Computed values

Crystal; Symmetry; measured; Method; Remark; Result
Pb3FeAs8O24; P2/m; -; r2SCAN+U+rVV10; the magnetic order is undecided; "maximum local moment m_max 3.63 Bohr magnetons; μ_0M_s 0.11 T; energy gain of the FM state over the most stable alternative spin configuration 0.0 meV per magnetic atom"
AcFeTh2O6; #166; -; r2SCAN+U; -; "maximum local moment m_max 2.92 Bohr magnetons; μ_0M_s 0.00 T; energy gain of the FM state over the most stable alternative spin configuration -213 meV per magnetic atom"
Cr2F5 (chromium(II,III) fluoride); #12; Cr2F5 (C2/c): ordered moment 2.66 μB (for Cr, 2 K, neutron powder diffraction); PBE; -; "maximum local moment m_max 2.63 Bohr magnetons; μ_0M_s 0.00 T; energy gain of the FM state over the most stable alternative spin configuration -105 meV per magnetic atom"
Fe3TiO6; #1; -; r2SCAN+U; -; "maximum local moment m_max 3.87 Bohr magnetons; μ_0M_s 0.00 T; energy gain of the FM state over the most stable alternative spin configuration -70.7 meV per magnetic atom"
Fe3VO6; #33; -; r2SCAN+U; -; "maximum local moment m_max 3.87 Bohr magnetons; μ_0M_s 0.33 T; energy gain of the FM state over the most stable alternative spin configuration -192.4 meV per magnetic atom"
CaVN2; #129; -; r2SCAN; -; "maximum local moment m_max 0.73 Bohr magnetons; μ_0M_s 0.23 T; absolute DOS spin polarization at E_F 100 %; energy gain of the FM state over the most stable alternative spin configuration 0.7 meV per magnetic atom"
CaMnInO4; #74; -; r2SCAN+U+rVV10; -; "maximum local moment m_max 3.44 Bohr magnetons; μ_0M_s 0.00 T; energy gain of the FM state over the most stable alternative spin configuration -30 meV per magnetic atom"
Mn2Co4SnSb; #141; Co2MnSn0.5Sb0.5 (alloy, Fm-3m): saturation moment per atom 1.315 μB (5 K, SQUID); PBE; -; "maximum local moment m_max 3.29 Bohr magnetons; μ_0M_s 1.19 T; absolute DOS spin polarization at E_F 100 %; energy gain of the FM state over the most stable alternative spin configuration 138 meV per magnetic atom"
Cr2Co4GeSi; #123; -; PBE; -; "maximum local moment m_max 2.14 Bohr magnetons; μ_0M_s 1.01 T; absolute DOS spin polarization at E_F 100 %; energy gain of the FM state over the most stable alternative spin configuration 58 meV per magnetic atom"
RbMn2Zn2As3; #166; -; r2SCAN+rVV10; -; "maximum local moment m_max 3.98 Bohr magnetons; μ_0M_s 0.00 T; energy gain of the FM state over the most stable alternative spin configuration -276 meV per magnetic atom"
MoOF; #31; -; r2SCAN+U; -; "maximum local moment m_max 1.63 Bohr magnetons; μ_0M_s 0.00 T; energy gain of the FM state over the most stable alternative spin configuration -37 meV per magnetic atom"
Mn3IrN; #115; -; PBE; -; "maximum local moment m_max 2.36 Bohr magnetons; μ_0M_s 0.00 T; absolute DOS spin polarization at E_F 0.0 %; energy gain of the FM state over the most stable alternative spin configuration -252 meV per magnetic atom"
Cs2KCrCl6; #225; -; r2SCAN+U+rVV10; -; "maximum local moment m_max 2.73 Bohr magnetons; μ_0M_s 0.00 T; energy gain of the FM state over the most stable alternative spin configuration -1 meV per magnetic atom"
Fe3Cl8; P-3m1; -; r2SCAN+rVV10; the magnetic order is undecided; "maximum local moment m_max 3.87 Bohr magnetons; μ_0M_s 0.00 T; absolute DOS spin polarization at E_F 0.0 %; energy gain of the FM state over the most stable alternative spin configuration -1 meV per magnetic atom"
V5O4(PO4)2; #2; -; r2SCAN+rVV10; -; "maximum local moment m_max 1.70 Bohr magnetons; μ_0M_s 0.00 T; energy gain of the FM state over the most stable alternative spin configuration -95 meV per magnetic atom"
2H-silver nickelate; #194; AgNiO2 (2H hexagonal, charge-ordered sqrt3 x sqrt3 cell, P6322): ordered moment 1.522 μB (for Ni, 4 K, neutron powder diffraction); r2SCAN+rVV10; -; "maximum local moment m_max 0.98 Bohr magnetons; μ_0M_s 0.26 T; absolute DOS spin polarization at E_F 100 %; energy gain of the FM state over the most stable alternative spin configuration 13 meV per magnetic atom"
MnCoP; #189; -; r2SCAN; -; "maximum local moment m_max 3.15 Bohr magnetons; absolute DOS spin polarization at E_F 49 %; energy gain of the FM state over the most stable alternative spin configuration 8 meV per magnetic atom"
LaVO2N; #33; -; r2SCAN; -; "maximum local moment m_max 0.71 Bohr magnetons; μ_0M_s 0.00 T; energy gain of the FM state over the most stable alternative spin configuration -31.4 meV per magnetic atom"
Ra3Fe2O7; Ccce; -; r2SCAN+U; -; "maximum local moment m_max 3.32 Bohr magnetons; μ_0M_s 0.51 T; energy gain of the FM state over the most stable alternative spin configuration 2 meV per magnetic atom"
KTcO(PO4); #91; -; r2SCAN; -; "maximum local moment m_max 1.42 Bohr magnetons; μ_0M_s 0.00 T; energy gain of the FM state over the most stable alternative spin configuration -173 meV per magnetic atom"
Cu4Mn3ThO12; #204; -; r2SCAN; the magnetic order is undecided; "maximum local moment m_max 3.24 Bohr magnetons; μ_0M_s 0.00 T; absolute DOS spin polarization at E_F 0.0 %; energy gain of the FM state over the most stable alternative spin configuration -1.8 meV per magnetic atom"
ArOs2O6; Fd-3m; -; r2SCAN+rVV10; -; "maximum local moment m_max 0.53 Bohr magnetons; μ_0M_s 0.00 T; absolute DOS spin polarization at E_F 0.0 %; energy gain of the FM state over the most stable alternative spin configuration -31 meV per magnetic atom"
FeSbO2F2; C2/c; -; r2SCAN+U; -; "maximum local moment m_max 4.03 Bohr magnetons; μ_0M_s 0.00 T; energy gain of the FM state over the most stable alternative spin configuration -72 meV per magnetic atom"
K2Mn3F6; #12; -; r2SCAN+U; -; "maximum local moment m_max 4.94 Bohr magnetons; μ_0M_s 0.00 T; energy gain of the FM state over the most stable alternative spin configuration -7 meV per magnetic atom"
GdLuCu2Ge2; Pmn21; -; r2SCAN; -; "maximum local moment m_max 7.05 Bohr magnetons; μ_0M_s 0.74 T; absolute DOS spin polarization at E_F 54 %; energy gain of the FM state over the most stable alternative spin configuration 3 meV per magnetic atom"
MnNi3C; Pm-3m; -; r2SCAN; -; "maximum local moment m_max 4.17 Bohr magnetons; μ_0M_s 1.24 T; absolute DOS spin polarization at E_F 76 %; energy gain of the FM state over the most stable alternative spin configuration 79 meV per magnetic atom"
TiVF6; Fm-3m; -; PBE0; -; "maximum local moment m_max 2.21 Bohr magnetons; μ_0M_s 0.00 T; energy gain of the FM state over the most stable alternative spin configuration -6 meV per magnetic atom"
KCuNiF6; #216; -; r2SCAN; -; "maximum local moment m_max 1.41 Bohr magnetons; μ_0M_s 0.00 T"
Cs4RbGdTe4; #23; -; PBE; -; "maximum local moment m_max 6.96 Bohr magnetons; μ_0M_s 0.14 T; energy gain of the FM state over the most stable alternative spin configuration 0.0 meV per magnetic atom"
MnRuP; #62; -; r2SCAN; -; "maximum local moment m_max 3.76 Bohr magnetons; μ_0M_s 0.00 T; absolute DOS spin polarization at E_F 0.0 %; energy gain of the FM state over the most stable alternative spin configuration -55 meV per magnetic atom"
MgMn2Ga4; P4/mbm; -; r2SCAN; the magnetic order is undecided; "maximum local moment m_max 3.46 Bohr magnetons; μ_0M_s 0.00 T; absolute DOS spin polarization at E_F 0.0 %; energy gain of the FM state over the most stable alternative spin configuration -15 meV per magnetic atom"
Co3(HPO4)(PO4)(OH)2; #1; -; r2SCAN+U; the magnetic order is undecided; "maximum local moment m_max 2.61 Bohr magnetons; μ_0M_s 0.13 T; energy gain of the FM state over the most stable alternative spin configuration -6 meV per magnetic atom"